crystal	space group	lab value	method	result
rhombohedral Cu2Cr3HfSe8	R-3m	-	r²SCAN	magnetic moment at the Cu site -0.10 Bohr magnetons; magnetic moment at the Cr site 2.91 Bohr magnetons
monoclinic Li3In3CrCl8	C2/m	-	r²SCAN+U	magnetic moment at the Cr site 3.48 Bohr magnetons
orthorhombic NbFe6Al6	Immm	-	r²SCAN	magnetic moment at the Nb site 0.16 Bohr magnetons
orthorhombic Y2ZnAl2	Immm	-	r²SCAN	magnetic moment at the Y site 0.20 Bohr magnetons
monoclinic Sr2CrWO6	P2_1/c	Sr2CrWO6 (Fm-3m): ordered moment = -0.33 μB (powder, for W, XMCD sum rules)	r²SCAN+U	magnetic moment at the Cr site 2.31 Bohr magnetons; magnetic moment at the W site -0.40 Bohr magnetons
monoclinic CrV2Te6	C2/m	-	r²SCAN+rVV10	magnetic moment at the V site 1.53 Bohr magnetons; magnetic moment at the Cr site 2.98 Bohr magnetons
tetragonal CrAg3Au12	P4/mmm	-	r²SCAN	magnetic moment at the Cr site 3.86 Bohr magnetons
cubic ZnCr4Se8	F-43m	-	r²SCAN	magnetic moment at the Cr site 2.79 Bohr magnetons